T2-MgAl2C2 (P-3m1), at 8 GPa
functional: DFT (PBE)
effective mass of electrons: 0.35 m0

β-silicon carbide, -1% [110] uniaxial strain
functional: DFT (PBE)
effective mass of electrons: 0.29 m0
experiment: unstrained SiC (3C, F-43m): electron mass 0.32 m_e (conductivity)

2H-tin disulfide
functional: PBE+D3
effective mass of electrons: 0.37 m0

potassium tetrabromoplatinate(II) (P4/mmm, #123), -1% isotropic strain within the (001) plane
functional: LAK
effective mass of electrons: 0.63 m0

cubic zinc sulfide, at p = 3 GPa
functional: DFT (PBEsol)
effective mass of electrons: 0.18 m0
experiment: ZnS (F-43m) at ambient pressure: electron mass 0.2 m_e (infrared cyclotron resonance in pulsed fields)

ordered In₀.₅Ga₀.₅N (R3̄m, #166), keeping the ScGaN₂ lattice
functional: DFT (PBEsol)
effective mass of electrons: 0.29 m0

ordered K₀.₇₅Li₁.₂₅S (P4̄3m, #215)
functional: DFT (PBEsol)
effective mass of electrons: 0.37 m0

K2HF (P4/mmm)
functional: r2SCAN+rVV10
remark: doubtful
effective mass of electrons: 0.75 m0

B₂NP (P3m1, #156), (0001) plane strained biaxially by +1.5%, remaining dimensions unchanged
functional: GFN1-xTB (tight binding)
effective mass of electrons: 0.62 m0

sodium azide (R3̄m, #166), +2% [0001] uniaxial strain
functional: DFT-LDA
effective mass of electrons: 1.36 m0

wurtzite aluminum nitride, at p = 3 GPa
functional: DFT (PBE)
effective mass of electrons: 0.30 m0

hexagonal lanthanum oxysulfide, +0.8% isotropic strain within the (0001) plane
functional: LAK
effective mass of electrons: 1.00 m0